Formula  Symmetry  Case  Theory  Remark  Result  measured
Cs₂LiRuI₆  P3̄m1, No. 164  -  r2SCAN+rVV10  -  elongation ratio of the Wulff shape 1.3; flatness of the Wulff construction 1; Wulff-averaged surface energy 0.20 J m⁻²; 5 nm particle formation energy -0.989 eV atom⁻¹  -
α-Al₂S₃  P6₁, No. 169  no spin  r²SCAN  -  E_f -1.24 eV atom⁻¹  Al2S3 (P61): formation enthalpy = -724 kJ/mol (single crystal, 298 K)
In₂GeSe  R3̄m, No. 166  -  r2SCAN+rVV10  -  E_f -0.17 eV atom⁻¹  -
stannite-type Ag₂ZnSnS₄  -  -  HSE06  -  theoretical band-gap energy 1.34 eV  -
GdYCu₄  Imm2, No. 44  -  r²SCAN  -  compression modulus 85 GPa  -
Ba₇VW₈O₃₂(0 1 0) surface  P1, No. 1  -  r²SCAN  -  γ_surf 0.40 J m⁻²  -
La2FeCrO6  P21/c  neutral O vacancy  r2SCAN+U  -  change in net spin moment caused by a single vacancy 0.00 μ_B  -
CuTi₈Sn₇F₄₈  I4/mmm, No. 139  -  PBE0  -  average volume per atom 18.9 Å³ per atom  -
LiIn2AsTe2  Cc  no spin  r²SCAN  -  E_f -0.62 eV atom⁻¹  -
Sr₂₄Hf₅ZrO₃₆  P3̄, No. 147  -  r2SCAN0  -  theoretical band-gap energy 6.42 eV  -
Sm2S3  Pnma  -  HSE06+D3  4f levels left out  theoretical band-gap energy 1.36 eV  band gap = 1.71 eV (orthorhombic)
CuSbS₃  R3̄, No. 148  neutral S vacancy, S-rich  HSE06+D3  -  energy of formation 1.85 eV  -
Pd₂Se₃  Pmmn, No. 59  -  a learned potential, on slabs that it relaxed and DFT didn't  -  average surface energy of the equilibrium crystal shape from slabs relaxed with a machine-learned potential rather than DFT 0.34 J m⁻²; area fraction of the dominant facet family in the Wulff shape (MLIP-relaxed slabs, no DFT relaxation) 72 %; equilibrium morphology flatness from MLFF-optimised slabs without DFT re-optimisation 4.922; equilibrium morphology elongation (slabs optimised with an ML potential, not with DFT) 1.29; Wulff shape sphericity (MLIP-relaxed slabs, no DFT relaxation) 0.60  -
TlAgTe  I4/m, No. 87  -  r2SCAN+rVV10  -  average volume per atom 29.6 Å³ per atom  TlAgTe (Pnma): volume = 27.63 Å³/atom (diffraction)
HoRh2Si2  I4/mmm  -  r²SCAN  -  shear elastic modulus 97 GPa; elastic modulus 244 GPa  -
La36Mo5SeO72  P-1  -  r²SCAN  -  density ρ 6.13 g cm⁻³; formation energy with respect to competing phases 16 meV per atom; energy of cohesion 6.68 eV atom⁻¹  -
C11b MoSi₂  -  -  r2SCAN+rVV10  -  net magnetization 0.00 μB per atom  -
RbGdCdSe3  Cmcm  -  r2SCAN+rVV10  -  average volume per atom 29.9 Å³ per atom  -
NaAlMo2O8  C2/c  -  r2SCAN+rVV10  -  density ρ 3.77 g cm⁻³; formation energy with respect to competing phases 0 meV per atom; energy of cohesion 5.71 eV atom⁻¹  density = 3.638 g/cm³ (monoclinic, theoretical density from crystal structure)
α-Zn₃(PO₄)₂  -  -  HSE06  -  theoretical band-gap energy 5.58 eV  -
Hf₄AuC₂N  R3̄m, No. 166  -  r²SCAN  -  E_f -1.18 eV atom⁻¹  -
Ba₃Nb₄O₁₂(4 1 1) surface  Im3̄m, No. 229  -  r²SCAN  -  γ_surf 1.11 J m⁻²  -
zircon-type ScAsO₄  -  -  HSE06  -  ε(0) 12.7  -
Mn₂VGe(1 1 0) surface  Fm3̄m, No. 225  -  RPBE  relaxed again to a volume 12% smaller than its try's  DFT-RPBE adsorption energy E_ads of O -1.48 eV; DFT-RPBE adsorption energy E_ads of C 1.28 eV; RPBE adsorption energy difference E_ads(C) − E_ads(O) 2.76 eV  -
Ba₃MnNb₂O₉  P3̄m1, No. 164  -  r2SCAN+U  -  shear elastic modulus 77 GPa; elastic modulus 197 GPa  -
ZrMoAl₆(1 1 2) surface  P4/mmm, No. 123  -  r²SCAN  -  γ_surf 1.55 J m⁻²  -
Cu₆TiVSe₈  F4̄3m, No. 216  -  r²SCAN  -  compression modulus 37 GPa  -
Cu2MgIn2S5  Cm  -  HSE06  -  theoretical minimum direct band gap 1.29 eV  -
Ti₉O₂N₄  C2/m, No. 12  -  r²SCAN  -  E_f -1.85 eV atom⁻¹  -
geikielite (MgTiO3)  R-3  (01-12) surface  r²SCAN  -  γ_surf 1.34 J m⁻²  -
Cu2MoO4  P-1  -  r²SCAN  no self-trapped carrier was found  EST(h⁺) 0.00 eV  -
LaPd₂Pt₃  P6/mmm, No. 191  N in an interstitial position  r²SCAN  -  single-atom nitrogen binding energy in the host -1.72 eV; relaxation volume of one N interstitial 5.9 Å^3; difference in total cell magnetic moment (with minus without one interstitial N atom) 0.00 μ_B  -